First-principles data

NdCaCsBr6 (No. 163) / r2SCAN+rVV10 (remark: 4f levels left out) / calculated Eg^dir 4.95 eV
Th2Li3KSe6 (No. 12) / HSE06 / calculated Eg^dir 2.57 eV / calculated Eg (with SOC) 2.45 eV / calculated smallest same-k valence-to-conduction gap with SOC 2.53 eV
nine-layer rhombohedral RuBaO3 / HSE06 / calculated Eg^dir 1.54 eV
Cu2InAlSe4 (I-4) / HSE06 / calculated Eg^dir 1.47 eV / calculated Eg (with SOC) 1.44 eV
MoGd2O6 (No. 142) / HSE06 / calculated Eg^dir 3.87 eV; vs experimental value: MoGd2O6 (C2/c): band gap 3.28 eV (powder, absorption edge from reflection spectrum)
ZnMg2Te3 (No. 9) / HSE06 / calculated Eg^dir 2.93 eV / calculated Eg (with SOC) 2.64 eV / calculated smallest same-k valence-to-conduction gap with SOC 2.64 eV
OsMg2Na3O6 (No. 12) / HSE06 / calculated Eg^dir 2.92 eV
Li2AgVSe4 (I-4) / HSE06 / calculated Eg^dir 1.84 eV / calculated Eg (with SOC) 1.35 eV
C13H15NO3 (P-1) / HSE06 / calculated Eg^dir 4.19 eV / calculated Eg (with SOC) 4.19 eV
MgK2S2 (No. 72) / HSE06 / calculated Eg^dir 4.25 eV / calculated Eg (with SOC) 3.98 eV
HgAsP (No. 156) / GW (G₀W₀@r2SCAN) / calculated Eg^dir 1.69 eV / VBM quasiparticle weight Z 0.76 / Z_CBM 0.79 / calculated Eg (with SOC) 0.90 eV / calculated smallest same-k valence-to-conduction gap with SOC 1.63 eV
C6H2O2Cl4·3H2O (No. 2) / HSE06 / calculated Eg^dir 4.09 eV / calculated Eg (with SOC) 4.09 eV